Simulation summary

At the PBEsol level, Mn<sub>2</sub>FeNi<sub>3</sub> intermetallic [P4/mmm, No. 123] shows a wavenumber of the lowest-lying optical phonon at the Brillouin zone centre (negative if imaginary) of 119.1 1/cm.
According to rVV10, C<sub>13</sub>H<sub>9</sub>NSe [P2<sub>1</sub>2<sub>1</sub>2<sub>1</sub>, No. 19] has a wavenumber of the lowest-lying optical phonon at the Brillouin zone centre (negative if imaginary) of 20.21 1/cm.
As measured, unstrained PbSb2O6 (P-31m) has a refractive index of 1.92 (at 589 nm, along c, immersion in Cargille liquids). At the PBEsol level, PbSb2O6 [P-31m] (+1.5% uniaxial strain along [1-100]) shows a wavenumber of the lowest-lying optical phonon at the Brillouin zone centre (negative if imaginary) of 73.78 1/cm, an average ε<sub>∞</sub> of 4.547 and a long-wavelength refractive index n<sub>∞</sub> averaged over polarisation directions of 2.132.
According to PBEsol, NbNi<sub>2</sub>Fe intermetallic [P4/mmm, No. 123] has a wavenumber of the lowest-lying optical phonon at the Brillouin zone centre (negative if imaginary) of 160.2 1/cm.